Calculated properties

AlGaSb2 in P3m1, No. 156, ε_[1-100] = +1%, uniaxial by PET-OMat-S+D3(BJ) (machine-learned potential) -> lowest zone-centre optic mode frequency (negative when imaginary) 40.98 cm^-1
PbSi4C2Ge3 in R3m, No. 160 by GFN1-xTB (tight binding) -> density of electronic states g(E) within roughly 0.2 eV on either side of the Fermi level 0.222 states/eV per atom
MoW3O12 in P4, No. 75 by PET-OMat-S (machine-learned potential) -> volume per atom 14.2 Å^3/atom
AlB5As6 in P-62m, No. 189 by PBE+D3 -> volume per atom 19.7 Å^3/atom
In3GaPSb2As in Pm, No. 6 by DFT (LDA) (remark: doubtful: it includes the strain energy of another functional's geometry) -> ΔHf -0.13 eV per atom
Al2PAs in R3m by DFT-PBE -> effective mass of electrons 0.33 m_0
AlGa3N4 in P3m1, No. 156 by DFT-r2SCAN -> volume per atom 11.1 Å^3/atom
CuFe in R-3m, No. 166 by EAM (force field) -> shear modulus (VRH average) 34.59 GPa, polycrystalline Young's modulus (Hill) 95.54 GPa, elastic stiffness coefficient c11 216.4 GPa, elastic stiffness coefficient c12 101.5 GPa, elastic stiffness coefficient c13 81.35 GPa, elastic stiffness coefficient c33 242.8 GPa
CdTe, pressurized to 3 GPa by DFT-PBE -> volume per atom 33.8 Å^3/atom; vs measured: CdTe (F-43m) at ambient pressure: volume = 34.01 Å³/atom (diffraction)
ilmenite SnCdO3 by DFT-PBEsol (remark: doubtful) -> directionally averaged hole effective mass (harmonic mean) 2.535 m_0
GeSn2N4 in Pm, No. 6 by DFT-r2SCAN (remark: doubtful) -> directionally averaged hole effective mass (harmonic mean) 2.032 m_0
RuCo in R-3m by RPBE (remark: not the ground state; doubtful: it includes the strain energy of another functional's geometry) -> energy relative to the Pm phase 17.31 meV/atom